Ag4Rb3KSe4 (I4mm) by HSE06 -> lattice parameter a 6.544 Å, c 15.80 Å, theoretical density 5.120 g cm⁻³, mean NN distance 3.017 Å, smallest first-neighbour distance of potassium 3.390 Å, longest K bond length in the first coordination shell 3.438 Å
ZnCaBaSe3 (Cmcm) by r2SCAN -> lattice parameter a 4.244 Å, b-axis length 14.15 Å, c 11.04 Å, theoretical density 4.808 g cm⁻³, mean NN distance 2.684 Å, avg. distance from Ca to its 6 NNs 2.950 Å
beta-diarsenic tritelluride, -0.8% biaxial strain in the (0001) plane by r2SCAN+D3(BJ) -> lattice parameter a 4.013 Å, c 29.96 Å, theoretical density 6.351 g cm⁻³, mean NN distance 2.846 Å, smallest first-neighbour distance of tellurium 2.816 Å, longest Te bond length in the first coordination shell 2.964 Å; vs observed: unstrained As2Te3 (C2/m): density 6 g/cm³ (300 K); unstrained As2Te3 (R-3m): a = 4.047, c = 29.492 Å (300 K, powder diffraction)
PbZnSSe (P63mc) by r2SCAN+rVV10 -> lattice parameter a 3.910 Å, c 15.20 Å, theoretical density 6.329 g cm⁻³, mean NN distance 2.509 Å, smallest first-neighbour distance of sulfur 2.357 Å, longest S bond length in the first coordination shell 2.357 Å
Zn3Cd4S5Te2 (R3m), at 1.5 GPa by r2SCAN -> lattice parameter a 4.079 Å, c 71.88 Å, theoretical density 5.105 g cm⁻³, mean NN distance 2.464 Å, smallest first-neighbour distance of zinc 2.317 Å, longest Zn bond length in the first coordination shell 2.606 Å
AgCu3Cs4 (Pmm2), +2% biaxial strain in the (001) plane by r2SCAN -> lattice parameter a 4.826 Å, b-axis length 5.536 Å, c 12.11 Å, theoretical density 4.261 g cm⁻³, mean NN distance 2.994 Å, smallest first-neighbour distance of cesium 3.417 Å
rhombohedral Bi (R-3m), +3% uniaxial strain along [1-100] by r2SCAN -> lattice parameter a 4.629 Å, c 12.16 Å, theoretical density 9.433 g cm⁻³, mean NN distance 3.052 Å, smallest first-neighbour distance of bismuth 3.052 Å, longest Bi bond length in the first coordination shell 3.697 Å; vs observed: unstrained Bi (A7, R-3m): density 9.8 g/cm³ (293 K); unstrained Bi (α, rhombohedral, R-3m): a = 4.55, c = 11.862 Å (hexagonal axes)
C54 titanium digermanide, +2% biaxial strain in the (100) plane by r2SCAN -> lattice parameter a 4.997 Å, b-axis length 8.798 Å, c 8.906 Å, theoretical density 6.552 g cm⁻³, mean NN distance 2.654 Å, smallest first-neighbour distance of titanium 2.654 Å; vs observed: TiGe2 (Fddd): a = 8.611, b = 5.031, c = 8.789 Å (powder XRD, on the paper's own axes); unstrained TiGe2 (TiSi2 type, Fddd): density 6.69 g/cm³ (X-ray)
K4SeSO6 (P3m1), -2% biaxial strain in the (0001) plane by r2SCAN -> lattice parameter a 5.926 Å, c 7.120 Å, theoretical density 2.787 g cm⁻³, mean NN distance 2.014 Å, smallest first-neighbour distance of oxygen 1.529 Å, longest O bond length in the first coordination shell 1.688 Å
Nb2Li2Se3S (P3m1) by HSE06 -> lattice parameter a 3.452 Å, c 13.40 Å, theoretical density 5.629 g cm⁻³, mean NN distance 2.574 Å, smallest first-neighbour distance of niobium 2.510 Å, longest Nb bond length in the first coordination shell 2.600 Å
Cu4NiCa (P-6m2) by r2SCAN -> lattice parameter a 4.998 Å, c 3.977 Å, theoretical density 6.813 g cm⁻³, mean NN distance 2.526 Å
MgCd2S3 (I-4m2), +1.5% uniaxial strain along [001] by r2SCAN -> lattice parameter a 4.086 Å, c 17.61 Å, theoretical density 3.900 g cm⁻³, mean NN distance 2.500 Å, smallest first-neighbour distance of sulfur 2.455 Å, longest S bond length in the first coordination shell 2.549 Å
K2SbBr5 (C2) by r2SCAN -> lattice parameter a 14.03 Å, b-axis length 6.226 Å, c 9.380 Å, theoretical density 2.900 g cm⁻³, mean NN distance 2.861 Å, ∠(a, c) of the conventional cell 123.1 degrees
SnInAg2Ba (I-4m2) by r2SCAN (remark: doubtful: the k-mesh, or the interpolation on it, may be too coarse) -> lattice parameter a 4.719 Å, c 12.11 Å
HgAg2SiS4 (Pmn2_1) by r2SCAN -> lattice parameter a 7.665 Å, b-axis length 7.040 Å, c 6.636 Å, theoretical density 5.311 g cm⁻³, mean NN distance 2.283 Å
Sn4Sr2Sb3As (Cm) by PBEsol -> lattice parameter a 18.28 Å, b-axis length 4.412 Å, c 7.615 Å, theoretical density 5.955 g cm⁻³, mean NN distance 2.941 Å, ∠(a, c) of the conventional cell 98.10 degrees
In2Pd (P4/mmm) by r2SCAN -> lattice parameter a 3.201 Å, c 6.230 Å, theoretical density 8.740 g cm⁻³, mean NN distance 2.820 Å
HgZn2AsI3 (Pm) by r2SCAN -> lattice parameter a 7.160 Å, b-axis length 4.473 Å, c 7.615 Å, theoretical density 5.359 g cm⁻³, mean NN distance 2.549 Å, ∠(a, c) of the conventional cell 90.59 degrees
ScCoC2 (P4/nmm) by r2SCAN -> lattice parameter a 3.338 Å, c 7.175 Å, theoretical density 5.313 g cm⁻³, mean NN distance 1.754 Å; vs observed: a = 3.334, c = 7.292 Å (PbFCl-type or UCoC2-type structure)
Mg3In2O6 (R3m) by HSE06 -> lattice parameter a 3.421 Å, c 41.40 Å, theoretical density 4.732 g cm⁻³, mean NN distance 1.999 Å
I8BrCl3 (P1), -1.5% biaxial strain in the (100) plane by r2SCAN+D3(BJ) -> lattice parameter a 7.302 Å, b-axis length 7.193 Å, c 9.443 Å, theoretical density 4.185 g cm⁻³, mean NN distance 2.660 Å, smallest first-neighbour distance of iodine 2.404 Å
ZnNi5Se (P4/mmm) by r2SCAN -> lattice parameter a 3.582 Å, c 6.556 Å, theoretical density 8.644 g cm⁻³, mean NN distance 2.399 Å
Mg3HfPd4 (P4/mmm) by r2SCAN -> lattice parameter a 3.203 Å, c 12.90 Å, theoretical density 8.498 g cm⁻³, mean NN distance 2.767 Å
CdP2 (Pna21), -2.4% biaxial strain in the (001) plane by HSE06 -> lattice parameter a 9.701 Å, b-axis length 5.309 Å, c 5.328 Å, theoretical density 4.221 g cm⁻³, mean NN distance 2.282 Å, smallest first-neighbour distance of phosphorus 2.163 Å; vs observed: CdP2 (Pna21): a = 9.9, b = 5.408, c = 5.171 Å (diffraction, on the paper's own axes); unstrained CdP2 (α, Pna21): density 4.18 g/cm³ (single crystal, X-ray)